trigonal ordered VS1.5Te0.5 (P3m1) / PBE+D3(BJ) / volume 18.1 Å³ per atom
rhombohedral InCuS2 (R3m) / PBE+D3 / volume 19.7 Å³ per atom [measured: InCuS2 (I-42d): volume = 21.22 Å³/atom (diffraction)]
InAl3P2As2 (R3m), at 4 GPa / DFT-PBEsol / volume 21.8 Å³ per atom
TiWAl (P-6m2) / rev-vdW-DF2 / volume 15.8 Å³ per atom
orthorhombic Ta2LiRbO6 (Amm2), (001) biaxial strain, ε = -3% / DFT-PBE / volume 12.7 Å³ per atom
rhombohedral HfGeSi4N8 (R3m), (10-10) biaxial strain, ε = -1% / DFT (LDA) / volume 9.1 Å³ per atom
monoclinic AsGaSe2Te (Cm) / optB88-vdW / volume 25.8 Å³ per atom
monoclinic NbLaBa2O6 (C2/m) / r2SCAN+rVV10 / volume 16.0 Å³ per atom [measured: volume = 16.10 Å³/atom (diffraction)]
trigonal Se (P3_221), ε_[0001] = -2%, uniaxial / PBE+D3(BJ) / volume 24.3 Å³ per atom [measured: unstrained Se (P3121): volume = 27.26 Å³/atom (diffraction)]
tetragonal ordered AlAs0.5Sb0.5 (P-4m2), ordered P-4m2 structure / SevenNet-0 (machine-learned potential) / volume 26.5 Å³ per atom
RuPd2NiSi4 (Pm), -1.2% uniaxial strain along [100] / DFT-PBEsol / volume 13.5 Å³ per atom
orthorhombic Sn8AuNi (C222), (100) biaxial strain, ε = -2.4% / DFT-PBEsol / volume 22.8 Å³ per atom
tetragonal In2AgLiSe4 (I-4) / DFT-PBEsol / volume 26.5 Å³ per atom
LaSb2 (Cmce), -2.4% biaxial strain in the (001) plane / PET-OMat-S (machine-learned potential) / volume 30.1 Å³ per atom
W6MoN7 (P-6m2), +3% biaxial strain in the (11-20) plane / CHGNet 0.3.0 (machine-learned potential) / volume 10.6 Å³ per atom
trigonal ZrWSeTe3 (P3m1), ε_[1-100] = -0.75%, uniaxial / rev-vdW-DF2 / volume 26.4 Å³ per atom